Simulation summary

ZnPbO2 in P4mm, under uniaxial strain of -2% in the [100] direction
functional: LDA
calculated Eg: 1.39 eV

CsCl-type ZrIr
functional: LAK
remark: doubtful
mean density of states in a window of roughly ±0.2 eV centred on EF: 1.006 states/eV per atom
average vF: 5.139 10⁵ m/s

Ga5InN6 in P2/m
functional: r²SCAN
remark: doubtful
hole conductivity effective mass (directional harmonic mean): 0.635 mₑ

monoclinic HfO2, (001) in-plane biaxial strain of +1.2%
functional: GGA-PBEsol
calculated direct band gap: 4.012 eV
experiment: unstrained HfO2 (monoclinic, P21/c): smallest direct gap = 5.61 eV (powder, 300 K, diffuse reflectance)

Se in P3121, under uniaxial strain of +1% in the [0001] direction
functional: PBE+D3(BJ)
a: 4.042 Å
lattice parameter c: 5.182 Å
crystallographic density Dx: 5.365 g/cm³
average distance from each atom to its closest neighbor: 2.446 Å
shortest center-to-vertex distance in the Se coordination polyhedron: 2.446 Å
d_max from Se to its first coordination shell: 2.446 Å
experiment: unstrained Se (grey, P3121): density = 4.8 g/cm³ (298 K); unstrained Se (hexagonal, P3121): a = 4.366, c = 4.959 Å (298 K)

Li2FeO3 in C2/m, (001) in-plane biaxial strain of +2%
functional: GGA-PBEsol
remark: doubtful: the average over energy may be far from the value at the Fermi level itself, and can even change the other way
electron spin polarization in an energy window around EF: -99.33 %

Al4SbAs3 in P-43m
functional: MACE-MPA-0+D3(BJ) (machine-learned potential)
cell volume per atom: 24.0 Å^3/atom

In3GaO6 in R3
functional: HSE06@PBE
calculated Eg: 2.62 eV

Au3PdCu4Sn4 in Amm2, under uniaxial strain of -0.75% in the [100] direction
functional: GGA-PBE
cell volume per atom: 18.3 Å^3/atom

TiGeO4 in P-421m
functional: LDA
hole conductivity effective mass (directional harmonic mean): 1.701 mₑ

SnSi3O8 in C2
functional: LDA
remark: doubtful: it includes the strain energy of another functional's geometry
E_f: -2.65 eV/atom

ScPb2NbO6 in Amm2
functional: SevenNet-l3i5 (machine-learned potential)
compression modulus: 93 GPa

SnSi4C3Ge2 in P3m1
functional: LDA
cell volume per atom: 14.2 Å^3/atom

CrAsO4 in Cmcm
functional: r²SCAN
remark: not the ground state
calculated Eg: 1.44 eV

4H-Au in P63/mmc
functional: PET-OMat-S (machine-learned potential)
remark: without LO-TO splitting
ω_max(Γ): 135 cm^-1

SnPbO2 in Cmc21, (001) in-plane biaxial strain of +1.5%
functional: vdW-DF-C09
remark: doubtful
hole conductivity effective mass (directional harmonic mean): 2.174 mₑ